MgPb3 [Pm-3m] was studied in PET-OMat-S (machine-learned potential), where its Voigt–Reuss–Hill shear modulus equals 8.73 GPa, its E_VRH equals 24.39 GPa, its single-crystal elastic constant C11 equals 48.10 GPa, its single-crystal elastic constant C12 equals 35.61 GPa and its single-crystal elastic constant C44 equals 10.92 GPa.
CaGe2 [P-3m1, trigonal] was studied in MACE-MPA-0 (machine-learned potential), where its Voigt–Reuss–Hill shear modulus equals 27.55 GPa, its E_VRH equals 70.18 GPa, its ΔE relative to R-3m equals 16.65 meV/atom, its polycrystalline Poisson's ratio ν (Hill average) equals 0.274, its polycrystalline longitudinal sound velocity equals 4.481 km s⁻¹ and its shear sound speed (polycrystalline) equals 2.502 km s⁻¹.
NaLaSn2O6 [P4/mmm] was studied in MACE-MPA-0 (machine-learned potential), where its Voigt–Reuss–Hill shear modulus equals 75.06 GPa, its E_VRH equals 193.6 GPa, its single-crystal elastic constant C11 equals 280.2 GPa, its single-crystal elastic constant C12 equals 75.96 GPa, its single-crystal elastic constant C13 equals 99.43 GPa and its single-crystal elastic constant C33 equals 270.2 GPa.
zinc-blende Si0.5Sn0.5 was studied in PET-OMat-S (machine-learned potential), where its Voigt–Reuss–Hill shear modulus equals 36.53 GPa, its E_VRH equals 88.91 GPa, its single-crystal elastic constant C11 equals 87.60 GPa, its single-crystal elastic constant C12 equals 34.76 GPa, its single-crystal elastic constant C44 equals 45.38 GPa and its polycrystalline Poisson's ratio ν (Hill average) equals 0.217.
ordered In0.75Ga0.25Sb [P-43m, cubic] was studied in PBEsol (remark: doubtful), where its Voigt–Reuss–Hill shear modulus equals 19.06 GPa, its E_VRH equals 50.11 GPa, its single-crystal elastic constant C11 equals 63.12 GPa, its single-crystal elastic constant C12 equals 36.01 GPa, its single-crystal elastic constant C44 equals 23.95 GPa and its polycrystalline Poisson's ratio ν (Hill average) equals 0.315.
ScF3 [Pm-3m] was studied in BLYP, where its Voigt–Reuss–Hill shear modulus equals 36.91 GPa, its E_VRH equals 97.75 GPa, its single-crystal elastic constant C11 equals 249.7 GPa, its single-crystal elastic constant C12 equals 14.03 GPa and its single-crystal elastic constant C44 equals 12.37 GPa.
Within PBE, wurtzite GaN [P63mc] is found to have a Voigt–Reuss–Hill shear modulus of 104.1 GPa, an E_VRH of 260.7 GPa, a single-crystal elastic constant C11 of 328.8 GPa, a single-crystal elastic constant C12 of 118.6 GPa and a single-crystal elastic constant C13 of 82.27 GPa. Measurements on it find a shear modulus of 121 GPa (hexagonal, Voigt average of measured single-crystal stiffnesses), a Young's modulus of 305 GPa (hexagonal, Voigt average of measured single-crystal stiffnesses), a C11 of 390 GPa (wurtzite), a C12 of 145 GPa (single crystal, 300 K) and a C13 of 106 GPa (wurtzite).
Within GFN1-xTB (tight binding), Co3PdSi4 [R3, rhombohedral] is found to have a Voigt–Reuss–Hill shear modulus of 55.27 GPa, an E_VRH of 149.0 GPa, a single-crystal elastic constant C11 of 244.1 GPa, a single-crystal elastic constant C12 of 136.0 GPa, a single-crystal elastic constant C13 of 126.4 GPa and a single-crystal elastic constant C33 of 211.3 GPa.